- Ni₂CuSn [No. 216]: WC ΔE_f -0.02 eV atom⁻¹
- CdSe [No. 154]: PBE+D3(BJ) c33 69.48 GPa, c44 15.33 GPa, isotropic aggregate V_P 2.623 km/s, transverse wave speed c_T in a polycrystalline solid 1.611 km/s, Debye temperature from elastic wave velocities 183.1 K; vs lab value: CdSe (P63mc): longitudinal speed of sound 3.86 km/s (single crystal, 300 K, piezoelectrically active mode), transverse speed of sound 1.54 km/s (single crystal, 300 K, piezoelectrically active shear mode), Debye temperature 181 K
- Hg₂NiOF₄ [No. 36]: r2SCAN meta-GGA maximum atom-resolved spin moment 1.740 Bohr magnetons
- Co₄W₄Si₇ [No. 139]: DFT (PBE) a-axis lattice constant 12.34 Å, unit-cell edge length c 4.923 Å
- ScBi₂FeO₆ [No. 146]: PBE+U computed band gap 2.21 eV
- Fe₄P [No. 215]: DFT (PBE) (remark: doubtful) mean density of states in a window of roughly ±0.2 eV centred on E_F 0.969 states/eV per atom
- Mo₂AgTe₄ [No. 227]: PET-OMat-S (machine-learned potential) bulk elastic modulus 43 GPa
- TaTe2 [R3m]: optB88-vdW mean density of states in a window of roughly ±0.2 eV centred on E_F 0.874 states/eV per atom, ⟨v_F⟩ 2.694 10⁵ m/s, ħω_p (directional average) 2.692 eV, in-plane Drude plasma frequency 3.196 eV, ω_p ∥ c 1.145 eV, direction-averaged resistivity scaling figure of merit (ρ_0λ) 19.06 10⁻¹⁶ Ω m²; vs lab value: TaTe2 (C2/m): plasma energy 2.83 eV (in the basal plane, 300 K, ab-plane reflectance)
- PtPdSi₄ [No. 166], +1.5% shear strain between [1-100] and [0001]: PET-MAD-S 1.6 (machine-learned potential) E_strain 0.144 meV/atom, τ 0.234 GPa
- InGa2As3 [Imm2], +1.5% uniaxial strain along [001]: SevenNet-0 (machine-learned potential) (remark: without LO-TO splitting) ω_max(Γ) 215 cm-1
- La₂SnN₂S₂ [No. 187]: HSE06 hybrid DFT (remark: doubtful: the step to a band edge, which was taken from another method's bands, may not hold here) computed band gap 0.00 eV
- Ge2SiN4 [Pm]: DFT (PBE) computed band gap 3.19 eV